Computed values

1. monoclinic nickel diphosphide, +3% isotropic strain within the (010) plane: r²SCAN volume 15.4 Å³ per atom; vs experiment: unstrained NiP2 (C2/c): volume 14.50 Å³/atom (diffraction)
2. CaAl<sub>2</sub>C<sub>2</sub> (No. 164): GGA-PBEsol electron effective mass 0.38 electron masses
3. Ti<sub>2</sub>RuSi<sub>2</sub> (No. 71), -0.8% isotropic strain within the (001) plane: r²SCAN longest distance from Ru to its first shell of neighbours 2.326 Å, strain normal to the (001) plane 0.463 %
4. ordered In<sub>0.5</sub>Ga<sub>0.5</sub>P<sub>0.5</sub>As<sub>0.5</sub> (No. 160): HSE lattice constant a 4.091 Å, lattice constant c 40.27 Å, density 4.956 g/cm³, mean distance to the nearest neighbour 2.458 Å, shortest distance from Ga to its first shell of neighbours 2.365 Å, longest distance from Ga to its first shell of neighbours 2.492 Å
5. SrGeNb<sub>2</sub>O<sub>8</sub> (No. 12), -3% isotropic strain within the (001) plane: GGA-PBEsol lowest optical phonon at the zone centre (negative if imaginary) 34.90 cm⁻¹
6. Y<sub>2</sub>S<sub>2</sub>Se (No. 71): r²SCAN formation energy -2.37 eV per atom
7. Zn<sub>6</sub>Te<sub>5</sub>S (No. 8): rVV10 formation energy -0.38 eV per atom
8. AgGaTe2 (I-42d): PET-OMat-S (machine-learned potential) (remark: without LO-TO splitting) highest zone-center phonon 190 cm⁻¹
9. BaB2ZrS3O3 (P1): GGA-PBEsol formation energy -2.03 eV per atom
10. Ga<sub>5</sub>N<sub>2</sub>Sb<sub>3</sub> (No. 44): rev-vdW-DF2 density of states within about 0.2 eV of the Fermi level 0.235 states/eV per atom
11. InGeGaTe<sub>3</sub> (No. 156): vdW-DF3-opt1 formation energy -0.20 eV per atom
12. V<sub>3</sub>CrRu<sub>4</sub> (No. 229): WC magnetic moment 0.43 μB per atom
13. Ti2TaWC4 (P2/m): r²SCAN formation energy -0.76 eV per atom
14. monoclinic Ga2S3 (Cc): GGA-PBEsol (remark: doubtful: two programs disagree under PBEsol) calculated band gap 1.80 eV; vs experiment: band gap 3.2 eV
15. Al3InS4Se2 (Cm): r²SCAN lowest optical phonon at the zone centre (negative if imaginary) 53.49 cm⁻¹
16. Hf<sub>3</sub>Co<sub>2</sub>In<sub>3</sub> (No. 189): BLYP (remark: doubtful: it includes the strain energy of another functional's geometry) formation energy -0.18 eV per atom
17. RhIr<sub>2</sub>Mg<sub>3</sub> (No. 123): r²SCAN density 10.51 g/cm³, mean distance to the nearest neighbour 2.675 Å, lattice constant a 3.086 Å, lattice constant c 9.301 Å, mean distance from the Ir site to its 14 nearest neighbours 2.855 Å
18. CoCN2 (P63/mmc), -1% biaxial strain in the (0001) plane: r²SCAN strain normal to the (0001) plane 0.494 %
19. ordered In<sub>0.5</sub>Ga<sub>0.25</sub>Al<sub>0.25</sub>P<sub>0.75</sub>Sb<sub>0.25</sub> (No. 8): OFR2 calculated smallest direct gap 0.416 eV
20. half-Heusler TaPtGa, +1% [110] uniaxial strain: r²SCAN calculated band gap 1.22 eV
21. RuAlCl<sub>6</sub> (No. 166), -2% [0001] uniaxial strain: sX-LDA (remark: not the ground state) largest spin moment on one atom 0.973 μB
22. Co<sub>2</sub>FePd<sub>5</sub> (No. 139): SevenNet-0 (machine-learned potential) formation energy 0.00 eV per atom
23. Zn<sub>3</sub>GaO<sub>4</sub> (No. 121): HSE (remark: doubtful: it includes the strain energy of another functional's geometry) formation energy -1.46 eV per atom
24. BaPtTe (No. 194): PET-OMAD-S (machine-learned potential) lowest optical phonon at the zone centre (negative if imaginary) 46.41 cm⁻¹
25. CsAgMgTe<sub>2</sub> (No. 119), +3% [100] uniaxial strain, lateral dimensions fixed: PBEsol+D3(BJ)-ATM (remark: without LO-TO splitting) highest zone-center phonon 256 cm⁻¹
26. CdInAlO4 (Imma): GGA-PBEsol bulk modulus 156 GPa
27. GeO<sub>2</sub> (germanium(IV) oxide) (No. 20): r²SCAN volume 16.2 Å³ per atom; vs experiment: GeO2 (P42/mnm): volume 9.22 Å³/atom (diffraction)
28. Ti<sub>3</sub>NiPd<sub>2</sub>Ge<sub>3</sub> (No. 38), +3% [100] uniaxial strain: r²SCAN density of states within about 0.2 eV of the Fermi level 0.543 states/eV per atom, energy relative to the unstrained cell 6.117 meV/atom, uniaxial stress, positive in tension 4.443 GPa
29. YAlO3 (P3m1), -1% biaxial strain in the (0001) plane: MACE-MPA-0 (machine-learned potential) energy relative to the unstrained cell 2.848 meV/atom, mean in-plane stress, positive in tension -3.537 GPa
30. MnPd<sub>5</sub> (No. 189), under +4.5% shear between [1-100] and [11-20]: r²SCAN (remark: not the ground state) density of states within about 0.2 eV of the Fermi level 0.883 states/eV per atom, spin polarisation near the Fermi level -33.47 %, largest spin moment on one atom 4.228 μB
31. RbMgZnBO<sub>3</sub>Br<sub>2</sub> (No. 146): PBE0 calculated smallest direct gap 6.267 eV, shear modulus (Hill average) 13.59 GPa, Young's modulus (Hill average) 35.86 GPa, elastic constant C11 84.56 GPa, elastic constant C12 31.71 GPa, elastic constant C13 18.61 GPa
32. Ba<sub>2</sub>La<sub>4</sub>S<sub>5</sub>O<sub>3</sub> (No. 8): r2SCAN+D4 electron effective mass 0.65 electron masses